First-principles data

crystal & symmetry & case & experimental value & functional & remark & result \\
\hline
C4TaZr4(100) surface & I4/m & 3.6 Å thick layer & - & SevenNet-0 (machine-learned potential) & - & surface energy γ 2.26 J/m² \\
Pd2Au & I4/mmm & neutral B interstitial, 27-atom cell, Pd-rich & - & MS-PBEl & doubtful: it includes the strain energy of another functional's geometry & formation enthalpy -1.06 eV \\
BaSbAsO6 & P312 & (11-20) surface, 5.1 Å film & - & DFT-PBEsol & - & conduction band minimum below the vacuum level 4.49 eV \\
Pb3S4Se2Sn3 & Cm & - & - & PET-OMAD-S (machine-learned potential) & - & atomic volume 25.5 Å³ per atom \\
AgCu2GaS4 & Pmn2_1 & - & - & DFT-HSE06 & - & electronic density of states near the Fermi level (within about 0.4 eV) 0.516 states/eV per atom \\
CdMgSe3Zn & P3m1 & substitutional P on the Se site (next to 1 Cd and 3 Mg), 1-in-12 replacement & - & DFT-r2SCAN & - & energy of substitution 2.88 eV \\
HfK2Li2Se4 & C2/m & neutral Li vacancy, 27-atom cell, μi = μi(pure element) & - & mBEEF & doubtful: it includes the strain energy of another functional's geometry & formation enthalpy 3.19 eV \\
Ca2MoO8W & P2/c & - & - & DFT-r2SCAN & - & me* 3.39 m_0 \\
alpha-Ge3N4 & - & - & - & r²SCAN+D3(BJ)-ATM & - & theoretical largest gap near EF 2.834 eV; theoretical E_LUMO − E_HOMO 2.834 eV \\
Cl6SnZr & R-3 & neutral Sn vacancy, 32-atom cell, μi = μi(pure element) & - & DFT-r2SCAN & doubtful: it includes the strain energy of another functional's geometry & formation enthalpy 3.26 eV \\
Ba4Zn & I4/m & - & - & HSE12s & - & atomic volume 53.0 Å³ per atom \\
AlNb2V3 & P6_3/mmc & - & - & DFT-PBEsol & - & bulk modulus B 183 GPa \\
Fe4Pd3Pt2 & C2/m & - & - & DFT-r2SCAN & - & unit-cell parameter a 8.417 angstrom; cell parameter along the b axis 3.817 angstrom; unit-cell parameter c 8.146 angstrom; volumetric mass density 12.34 g/cc; average nearest-neighbor distance 2.648 angstrom; β angle of the conventional unit cell 106.3 deg \\
GeTe4Zn2 & I-42m & neutral Te vacancy, supercell of 35 atoms & - & r²SCAN50 & - & theoretical largest gap near EF 3.390 eV; theoretical E_LUMO − E_HOMO 3.390 eV \\
KP3Zn4 & R-3m & - & - & DFT-r2SCAN & - & theoretical largest gap near EF 0.733 eV; theoretical E_LUMO − E_HOMO 0.733 eV \\
Mo10PSi5 & C2 & neutral Mo vacancy (15-fold site), supercell of 32 atoms & - & DFT-PBEsol & - & electronic density of states near the Fermi level (within about 0.4 eV) 0.641 states/eV per atom \\
MoNbW3(010) surface & Fmm2 & 6.7 Å thick layer & - & DFT-r2SCAN & - & electronic density of states near the Fermi level (within about 0.2 eV) 0.929 states/eV per atom \\
AgBiP2S6 & P-1 & substitutional Cl on the S site (site 2 of 6), 1-in-24 replacement & - & r²SCAN+D3(BJ)-ATM & doubtful: it includes the strain energy of another functional's geometry & energy of substitution 0.78 eV \\
Bi4O12Si3 & I-43d & substitutional Te on the Bi site, 1-in-8 replacement & - & r²SCAN+rVV10 & doubtful: the result may have an error that comes from the set-up or the analysis & highest spin magnetic moment among all atomic sites 0.215 μB \\
Cl6GeScTl & - & thin (11-20)-oriented layer, ≈10-Å-thick layer with the outermost Cl substituted by I, indices in the ordered crystal's lattice basis & - & vdW-DF3-opt2 & - & theoretical lowest direct band-gap energy E_dir 2.846 eV \\
AuNi & P4/nmm & - & - & PBEsol+DMFT & - & largest long-lived d-shell local moment in the paramagnetic state 0.408 μB; largest instantaneous d-shell magnetic moment 1.031 μB; mass enhancement m*/m 2.682 \\
GaPt3 & - & thin (101)-oriented layer, ≈9 Å thick, Pt → Ni substitution at the outermost Pt sites & - & EV93 & - & net magnetic moment μ 0.21 μ_B/atom \\
Cu2Sb-type AlGeMn & - & - & ordered moment 1.4 μB (powder, for Mn, neutron diffraction) & DFT-r2SCAN & - & electronic density of states near the Fermi level (within about 0.4 eV) 0.351 states/eV per atom; spin polarisation near the Fermi level 30.66 %; highest spin magnetic moment among all atomic sites 2.592 μB \\
Ca5GaGe2 & I4/mcm & neutral Ga vacancy, 32-atom cell & - & DFT-r2SCAN & - & average outward relaxation of the first-neighbor shell around the defect 0.127 angstrom; largest host-atom relaxation distance 0.143 angstrom \\
AgCs2NbSe4 & C2/c & substitutional Sb on the Se site, 1-in-16 replacement & - & DFT-PBEsol & doubtful & theoretical largest gap near EF 1.010 eV \\
GeS2(010) surface & Fdd2 & 20.7 Å thick layer & - & optPBE-vdW & doubtful: it includes the strain energy of another functional's geometry & surface energy γ 0.35 J/m² \\
As2CuYb(100) surface & P4/nmm & 9.7 Å thick layer & - & HSEsol & - & electronic density of states near the Fermi level (within about 0.2 eV) 0.532 states/eV per atom \\
Pd2Se3 & Cmcm & sheet, 1 layer & - & GW (G₀W₀@r²SCAN) & - & theoretical electronic band gap 1.38 eV \\
CdKS4SiTl & I222 & - & - & DFT-HSE06 & - & harmonic average of the effective mass of holes over crystal directions 1.418 m_0 \\
Ag2Br6Rh & P-31m & 2D sheet, 1-layer-thick film & - & rVV10 & - & E_form -0.52 eV/atom \\
AlIn2Zr & I4/mmm & - & - & DFT-r2SCAN & - & electronic density of states near the Fermi level (within about 0.4 eV) 0.322 states/eV per atom \\
Ag4HfMg5 & P4/mmm & neutral Ag vacancy (12-fold site), supercell of 40 atoms & - & DFT-r2SCAN & - & average outward relaxation of the first-neighbor shell around the defect -0.028 angstrom; largest host-atom relaxation distance 0.066 angstrom \\